DFT results

HSE06 hybrid DFT run on M-YTaO4 (C2/c), at 1.5 GPa (remark: without LO-TO splitting) finished: highest zone-center phonon frequency = 835 cm⁻¹ [measured: YTaO4 (C2/c) at ambient pressure: highest zone-centre phonon = 825 cm⁻¹ (powder, Raman at room temperature)]